RbMgInAs₂ (C2/m) by r2SCAN+rVV10 => volume 30.4 A^3/atom
Fe₅Co₂ (C2/m) by r²SCAN => volume 11.5 A^3/atom
ScCu2Ge2 (I4/mmm) by r²SCAN => volume 15.6 A^3/atom
Rb₂Mg₃Br₈ (C2/m) by r2SCAN+rVV10 => volume 32.5 A^3/atom
CsMgF₃ (Pm3̄m) by r²SCAN => volume 14.8 A^3/atom
CrPt₆Al (P4/mmm) by r²SCAN => volume 14.8 A^3/atom
Pd2NbAl (P4/mmm) by r²SCAN => volume 15.1 A^3/atom
(NO2)2(S3O10) (Cc) by r2SCAN+rVV10 => volume 13.1 A^3/atom; vs experimental value: volume = 13.88 Å³/atom (diffraction)
Ti₅Au₆Zn (Immm) by r²SCAN => volume 16.8 A^3/atom
ZnNiO(AsO4) (Pnma) by r2SCAN+U => volume 11.7 A^3/atom
MgMn₄Sn₆ (I4̄2m) by r²SCAN => volume 21.4 A^3/atom
Sc₅As₄S (I4/m) by r²SCAN => volume 20.0 A^3/atom
HfFePt₂ (I4/mmm) by r²SCAN => volume 15.6 A^3/atom
LiCeSnCl6 (P-31c) by r2SCAN+U => volume 27.7 A^3/atom
ReBr4 (C2/m) by r2SCAN+rVV10 => volume 26.7 A^3/atom
Ir₂Zn₃Al₈ (Cmmm) by r²SCAN => volume 16.5 A^3/atom
Sr₄AlSi₃ (Pmm2) by r²SCAN => volume 29.1 A^3/atom
CH₇CuN₉ (C2/c) by r2SCAN+rVV10 => volume 8.9 A^3/atom; vs experimental value: volume = 9.27 Å³/atom (293 K, diffraction)
ZnGeO₃ (Pmma) by r²SCAN => volume 11.8 A^3/atom
C5H6ClN3O2 (P-1) by r2SCAN+rVV10 => volume 9.9 A^3/atom; vs experimental value: volume = 10.45 Å³/atom (100 K, diffraction)
CaOBr₂ (Cm) by r²SCAN => volume 23.9 A^3/atom
CuSb (P6₃/mmc) by r²SCAN => volume 19.3 A^3/atom
LaNi2SnAs (P4/nmm) by r²SCAN => volume 18.9 A^3/atom
Ba6PdSb2 (P-62m) by r2SCAN+rVV10 => volume 39.7 A^3/atom
YAgSiS4 (P21/m) by r²SCAN => volume 22.6 A^3/atom
NaCaMnH₆ (F4̄3m) by r²SCAN => volume 10.1 A^3/atom
BaSb₂F₈ (C2/m) by r2SCAN+rVV10 => volume 15.4 A^3/atom
Nb6RuIn (Pm-3) by r²SCAN => volume 17.8 A^3/atom
CsAgYBr₅ (C2/c) by r2SCAN+rVV10 => volume 35.8 A^3/atom
Mg₅CrS₆ (C2/m) by r²SCAN => volume 17.5 A^3/atom
ScPd₂Al₂ (C2/m) by r²SCAN => volume 16.8 A^3/atom
Sr2CeNpN4 (P2/m) by r²SCAN => volume 16.9 A^3/atom